With DFT (r2SCAN), we obtain for Hg4SO4 (space group C2/c) a calculated band gap E_g of 1.19 eV.
Calculations on Sr2HfTiO6 (space group R32) with DFT (r2SCAN) yield an enthalpy of formation of -3.54 eV atom⁻¹.
Calculations on Zr2SF (space group P63/mmc) with DFT-PBE yield a calculated band gap E_g of 0.00 eV.
With RPBE against the same mixture, we obtain for Al₃BNb₅ (space group P6₃/mcm) (compare: mixture) a RPBE formation energy with respect to the mixture of competing phases of 14 meV/atom.
Calculations on LuHfPt4Sn2 (space group P63/mmc) with DFT (r2SCAN) yield a density of 15.06 g/cm³, a decomposition energy ΔE_d (compound minus competing phases) of 77 meV/atom, a cohesive energy of 5.93 eV atom⁻¹ and an electronic density of states at the Fermi level N(E_F) of 0.27 per eV per atom.
With DFT-PBE, we obtain for CrKP₂S₇ (space group C2) an enthalpy of formation of -0.56 eV atom⁻¹.
Calculations on NaMnO₂ (sodium manganese(III) oxide) (space group I4₁/amd) with r2SCAN+U+rVV10 yield a mean atomic volume of 10.5 A^3/atom. Experiment gives NaMnO2 (C2/m) a volume of 10.70 Å³/atom (diffraction).
Calculations on As₂SiTi₅ (space group I4/mcm) with DFT-PBEsol yield a mean atomic volume of 15.0 A^3/atom.
With DFT (r2SCAN), we obtain for LaMn₂P₂ (space group I4/mmm) a net spin moment of 0.00 μ_B/atom.
Calculations on Cs₃P₁₁ (space group R32) with r2SCAN+rVV10 yield a mean atomic volume of 35.0 A^3/atom.
With DFT-PBE, we obtain for KN₂V (space group I4̄2d) a density of 2.99 g/cm³, a decomposition energy ΔE_d (compound minus competing phases) of -133 meV/atom and a cohesive energy of 4.96 eV atom⁻¹.
Calculations on Tm3InN (space group Pm-3m) with DFT-PBE yield an enthalpy of formation of -1.01 eV atom⁻¹.